## ZnO (10-10) surface, d_slab = 8.4 Å
PBEsol+D3(BJ) results
ionization potential: 5.80 eV
measured: ionisation energy = 8 eV ((10-10) face)

## Pt4S4Te3Se, nanosheet
optB88-vdW results
remark: doubtful
ionization potential: 6.45 eV

## Ti2N2ClBr in R3m, nanosheet, 1-layer
PBE+D3(BJ) results
remark: doubtful
ionization potential: 6.02 eV

## CaH2O2, V_O (q = 0) center in a sheet, 35-atom supercell
DFT (PBE) results
remark: doubtful
ionization potential: 4.52 eV